DFT results

In the lab, SbBr3 (Pnma) shows a volume of 34.31 Å³/atom (diffraction). According to r2SCAN+rVV10, antimony tribromide (#62) has an average volume per atom of 33.2 Å3/atom.

At the DFT (r2SCAN) level, Cu3TaTe2S2 (#35) shows an energy separation between the two highest valence bands of 0.00 eV.

At the DFT (r2SCAN) level, LaNiSb2 (#139) shows a reflectance at 450 nm of 42 %, a reflectance at 550 nm of 50 %, a reflectance at 633 nm of 46 % and a reflectance at 650 nm of 46 %.

At the r2SCAN+rVV10 level, Rb3Ca2I2Cl5 (I4/mmm) shows an average volume per atom of 34.1 Å3/atom.

At the r2SCAN+rVV10 level, C15H15ClN4O4 (P-1) shows a theoretical energy gap of 1.51 eV.

According to DFT (r2SCAN), Cu3Zn2Si (#194) has a real part of the relative permittivity at 633 nm of -4.7 and a dielectric loss factor ε″ at 633 nm wavelength of 37.

According to r2SCAN shifted to the HSE06 gap, Cs4KAg3F12 (I4/mmm) has a long-wavelength refractive index of 2.07, an ε_inf of 4.27, an index of refraction at 589 nm of 3.37, an optical anisotropy Δn in the long-wavelength limit of 0.133, an optical anisotropy Δn (589 nm) of 0.034 and a direct absorption edge (α = 1 μm⁻¹) of 1.87 eV.

At the DFT (r2SCAN) level, ThCr2Si2-type SrPd2Sb2 (I4/mmm) shows a Pd 4d electron count per atom (filled states) of 9.4, a Pd 4d-band center vs. EF (occupied states) of -3.22 eV, a Sb 5s electron count per atom (filled states) of 1.7, a Sb 5s-band center vs. EF (occupied states) of -9.90 eV, a Sb 5p electron count per atom (filled states) of 3.7 and a Sb 5p-band center vs. EF (occupied states) of -3.46 eV.

At the DFT (r2SCAN) level, Hf3Co8Pd (#160) shows a Fermi-level density of states of 0.83 per eV per atom.

At the DFT (r2SCAN) level, Y4MgRu2Zn (#166) shows an EFG tensor eigenvalue Vzz for Mg of -0.26 ×10²¹ V/m², a ηQ(Mg) of 0.00, a Mg quadrupolar coupling constant CQ (absolute value) of 1.23 MHz, a max. NQR freq. (Mg) of 0.369 MHz, an EFG tensor eigenvalue Vzz for Ru of -0.56 ×10²¹ V/m² and a ηQ(Ru) of 0.00.

According to r2SCAN+U, CuNi2(PO4)2 (#2) has a ⟨V_Bader⟩(Cu) of 11.1 Å3, a ⟨V_Bader⟩(Ni) of 9.8 Å3, a ⟨V_Bader⟩(P) of 2.7 Å3 and a ⟨V_Bader⟩(O) of 13.3 Å3.

At the r2SCAN+rVV10 level, PuICl (P3m1) shows a degree of transport spin polarisation of 100 %.